InBiTaSbO8 [#8] by SevenNet-0+D3(BJ) (machine-learned potential) => volume 13.5 Å³ per atom
ordered Hg0.5Zn0.5Se0.5Te0.5 [#156] by PBEsol => volume 28.3 Å³ per atom
α-bismuth by PET-OMAD-S (machine-learned potential) => volume 34.4 Å³ per atom [expt.: volume = 35.39 Å³/atom (diffraction)]
ordered PtGe0.25Si0.75 [#6] by PBEsol => volume 15.2 Å³ per atom
CsRb3WSeO6 [P3] by PET-OMat-S+D3(BJ) (machine-learned potential) => volume 24.2 Å³ per atom
In2AsSb [P-4m2] by PBEsol => volume 31.3 Å³ per atom
hcp Hf [P63/mmc] by PET-OMat-S (machine-learned potential) => volume 22.4 Å³ per atom [expt.: volume = 22.38 Å³/atom (diffraction)]
Li2TaNbO6 [R3] by PW91 => volume 10.9 Å³ per atom
zinc-blende cadmium sulfide by PBE => volume 25.9 Å³ per atom [expt.: volume = 24.81 Å³/atom (diffraction)]
Zr5Te4 [#87] by PBEsol => volume 24.4 Å³ per atom [expt.: volume = 24.74 Å³/atom (293 K, diffraction)]
cotunnite-type calcium fluoride by PBE => volume 12.9 Å³ per atom [expt.: CaF2 (Fm-3m): volume = 13.58 Å³/atom (diffraction)]
Ta3Sb [Pm-3n] by LAK => volume 19.0 Å³ per atom [expt.: volume = 18.24 Å³/atom (diffraction)]
TiBr4 (titanium tetrabromide) [#13] by PET-MAD-S 1.6+D3(BJ) (machine-learned potential) => volume 29.5 Å³ per atom [expt.: TiBr4 (Pa-3): volume = 35.67 Å³/atom (diffraction)]
ordered Ga0.6Al0.4P [#160] by PET-MAD-S 1.6 (machine-learned potential) => volume 20.3 Å³ per atom
In2AlP2As [#44] by PBE => volume 25.3 Å³ per atom
InWO3 [#221] by LDA => volume 12.2 Å³ per atom